First-principles data

Compound	Symmetry	System	Functional	Remark	Result	expt.
ordered In0.5Ga0.5S0.5Se0.5	-	isolated sheet, in-plane ε_xx = ε_yy = -1%	r2SCAN	-	E_vac − E_VBM 6.26 eV	-
Tl2InI3	Cmmm	at 1.5 GPa	WC	-	electron effective mass m* 0.24 mₑ	-
trigonal TaReAl10	P312, trigonal	-	PET-OMat-S (machine-learned potential)	-	elastic constant C44 100.9 GPa	-
orthorhombic ordered InP0.25As0.25Sb0.5	Ama2, orthorhombic	-	LDA	-	V/N 29.7 Å³ per atom	-
rhombohedral C	R-3m, rhombohedral	(0001) in-plane biaxial strain of -1%	GFN1-xTB (tight binding)	-	elastic strain energy 8.263 meV/atom; ⟨σ_∥⟩ (tension positive) -15.76 GPa	-
vacancy-ordered double perovskite Cs2ZrI6	-	(001) in-plane biaxial strain of +0.8%	LDA	-	calculated min. direct gap 1.491 eV	-
monoclinic ordered Ta1.5Nb0.5O5	Pm, monoclinic	+0.5% [010] uniaxial strain	MACE-MPA-0 (machine-learned potential)	doubtful	V/N 14.3 Å³ per atom	-
tetragonal Pb2HfNbO6	P4/mmm, tetragonal	biaxially strained by +1.5% in the (001) plane, cell otherwise fixed	PBEsol	-	density of states within about 0.2 eV of the Fermi energy 0.379 states/eV per atom; ⟨σ_∥⟩ (tension positive) 6.113 GPa	-
Sn2GeSiO8	R3m	-	r2SCAN	-	a-axis lattice constant 5.826 Å; unit-cell edge length c 28.63 Å; mass density 2.759 g/cm3; average nearest-neighbour interatomic distance 1.704 Å	-
WMoCuAl5	P4/mmm	-	PBEsol	-	V/N 14.4 Å³ per atom	-
trigonal MgZn5O6	P3m1, trigonal	(0001) in-plane biaxial strain of -1%	rigid-ion Morse (force field)	-	elastic strain energy 1.354 meV/atom; ⟨σ_∥⟩ (tension positive) -1.893 GPa	-
orthorhombic Li4ZrS3O	Cmc2_1, orthorhombic	-0.8% [100] uniaxial strain	PET-MAD-S 1.6 (machine-learned potential)	-	V/N 17.5 Å³ per atom	-
TiTaSi4	Amm2	+1% uniaxial strain along [010]	PBEsol	-	a-axis lattice constant 3.563 Å; unit cell dimension b 3.563 Å; unit-cell edge length c 13.53 Å; mass density 6.599 g/cm3; average nearest-neighbour interatomic distance 2.508 Å; shortest bond length from Ta to its first coordination sphere 2.614 Å	-
monoclinic ordered Ta0.25Nb0.75Si0.75Ge0.25	Pm, monoclinic	-1.2% [001] uniaxial strain	r2SCAN	-	density of states within about 0.2 eV of the Fermi energy 0.348 states/eV per atom; elastic strain energy 1.239 meV/atom; stress along the uniaxial loading direction (positive for tension) -2.180 GPa	-
monoclinic W2MoSi6	C2/m, monoclinic	+1.5% [100] uniaxial strain	PBEsol	-	a-axis lattice constant 8.577 Å; unit cell dimension b 3.190 Å; unit-cell edge length c 9.610 Å; mass density 8.651 g/cm3; average nearest-neighbour interatomic distance 2.602 Å; shortest bond length from Si to its first coordination sphere 2.597 Å	-
cubic SrTiO3	-	+0.5% [111] uniaxial strain	LDA	-	a-axis lattice constant 3.857 Å; mass density 5.309 g/cm3; average nearest-neighbour interatomic distance 2.087 Å; shortest bond length from Ti to its first coordination sphere 1.929 Å; longest Ti–neighbour distance in the first coordination sphere 1.929 Å; mean lateral strain ε_lat -0.126 %	unstrained SrTiO3 (Pm-3m): density 5.123 g/cm³ (298 K); unstrained SrTiO3 (cubic perovskite, Pm-3m): a = 3.905 Å (single crystal, XRD)
monoclinic TiSi2O6	C2, monoclinic	-	r2SCANh	-	calculated bandgap 5.69 eV	-
face-centered cubic Nb	-	-	GFN1-xTB (tight binding)	doubtful: the cell is unstable against strain in DFT	elastic constant C11 31.80 GPa; elastic constant C12 114.9 GPa; elastic constant C44 -32.29 GPa	-
monoclinic ordered CuIn0.75Ga0.25O2	P2/m, monoclinic	-	r2SCAN	doubtful	directional harmonic mean hole mass ⟨1/m_h*⟩⁻¹ 2.854 mₑ	-
trigonal In5AlN6	P3m1, trigonal	-	PBEsol+D3	-	V/N 14.8 Å³ per atom	-
rutile SnO2	P4_2/mnm, tetragonal	(001) in-plane biaxial strain of +2%	PBE	without LO-TO splitting	ω_max(Γ) 652 cm-1	unstrained SnO2 (P42/mnm): highest zone-centre phonon 781 cm⁻¹ (Raman)
zinc-blende GaP	F-43m, cubic	-2% [110] uniaxial strain	PET-OMat-S (machine-learned potential)	without LO-TO splitting	ω_max(Γ) 353 cm-1	unstrained GaP (zinc blende, F-43m): highest zone-centre phonon 367 cm⁻¹ (Raman spectroscopy)
Ba2TiSnO6	P4mm	+1% biaxial strain in the (001) plane, other dimensions held	HSEsol	-	calculated min. direct gap 4.051 eV	-
cubic CoNi3Si8	Pm-3m, cubic	(110) in-plane biaxial strain of +1.6%	SevenNet-0 (machine-learned potential)	-	V/N 13.4 Å³ per atom	-
monoclinic LuNbSe6	Pm, monoclinic	at 1 GPa	PBE+D3(BJ)	-	density of states within about 0.2 eV of the Fermi energy 0.247 states/eV per atom	-
trigonal AgCuRu	P3m1, trigonal	-	LAK	-	calculated bandgap 0.00 eV	-
cubic CaRuO3	Pm-3m	at 2.5 GPa	PBEsol	-	density of states within about 0.2 eV of the Fermi energy 0.584 states/eV per atom; spin polarization near E_F 10.80 %; largest local magnetic moment (spin contribution) 0.691 μ_B	-
trigonal Zr2HfO6	P-3m1, trigonal	-	PBE	-	lowest optical phonon frequency at Γ (imaginary shown as negative) 87.59 cm-1	-
tetragonal Ti2NbN3	I4/mmm, tetragonal	(001) in-plane biaxial strain of +0.75%	LAK	-	density of states within about 0.2 eV of the Fermi energy 0.433 states/eV per atom	-
monoclinic ordered In0.5GaAl0.5O3	Cm, monoclinic	(001) in-plane biaxial strain of -0.8%	PBEsol	-	electron effective mass m* 0.26 mₑ	-
rhombohedral ZrVN2	R-3m, rhombohedral	at 6 GPa	BLYP	-	V/N 10.6 Å³ per atom	-
monoclinic CuAlSb4O12	P2/m, monoclinic	-	PBE	-	V/N 11.8 Å³ per atom	-